Simulation summary

Cl16 Li31 Mn1 O8 in #99 / r²SCAN / E_form: -1.95 eV/atom
Fe2 Mn2 Si2 Ti1 W1 in #122 / HSE / theoretical Eg (direct): 0.69 eV / theoretical energy gap including spin-orbit interaction: 0.63 eV
Cu2O in Fd-3m / HSE / theoretical Eg (direct): 2.65 eV; vs lab value: Cu2O (cuprite, Pn-3m): band gap = 2.17 eV
Cu1 Li2 O4 V1 in #31 / HSE / theoretical Eg (direct): 2.88 eV
Bi3 Mn2 S7 Sb1 Se1 in #11 / r2SCAN+rVV10 / net spin moment: 0.00 μB/atom
C2 Ir1 Ta2 in #139 / GGA-PBEsol / atomic volume: 11.8 Å³/atom
N3 Ta1 Ti1 in #12 / r2SCAN+rVV10 / ρ_calc: 7.51 g/cm³ / E_compound − E_competing phases: 181 meV/atom / E_coh: 6.88 eV/atom
Al2 Ca1 O4 in #11 / r2SCAN+U, at the ground state's structure / estimated energy separation from the Ce³⁺ 5d state to the conduction band minimum: 0.98 eV
Ca6 F16 Gd1 K1 in #187 / r²SCAN (remark: the magnetic order is undecided) / site magnetic moment (max.): 6.74 Bohr magnetons
Cr2Pt2N in P63/mmc / GGA-PBEsol / atomic volume: 11.4 Å³/atom
Ca1 Fe4 O7 in #147 / r2SCAN+U / atomic volume: 11.5 Å³/atom
Lu2 Ni2 O7 in #74 / r2SCAN+U / shear modulus G: 123 GPa / elastic modulus (E): 310 GPa